Simulation summary

rhombohedral Al3 Ga4 O12 Sc1 (space group R3, no. 146) by SevenNet-l3i5 (machine-learned potential) -> average volume per atom 9.8 Å3/atom
BaPtSb (space group P-6m2) by DFT-PBEsol -> average volume per atom 28.8 Å3/atom
orthorhombic ordered HgS0.25Te0.75 (space group Fmm2, no. 42) by PET-OMat-S (machine-learned potential) -> average volume per atom 34.2 Å3/atom
gamma''-Ni3Nb (space group I4/mmm) by PET-OMat-S (machine-learned potential) -> average volume per atom 12.4 Å3/atom [experimental value: volume = 12.14 Å³/atom (diffraction)]
tetragonal O4 Sn1 Zr1 (space group I4_1/amd, no. 141) by DFT-PBE -> average volume per atom 13.5 Å3/atom
trigonal Cl1 N1 Zn2 (space group P3m1, no. 156) by PET-OMAD-S+D3(BJ) (machine-learned potential) -> average volume per atom 15.7 Å3/atom
tetragonal Nb1 O6 Sr2 Ti1 (space group P4/mmm, no. 123) by DFT-PBEsol -> average volume per atom 12.4 Å3/atom
trigonal Au2 Cu1 (space group P-3m1, no. 164) by PET-MAD-S 1.6 (machine-learned potential) -> average volume per atom 15.9 Å3/atom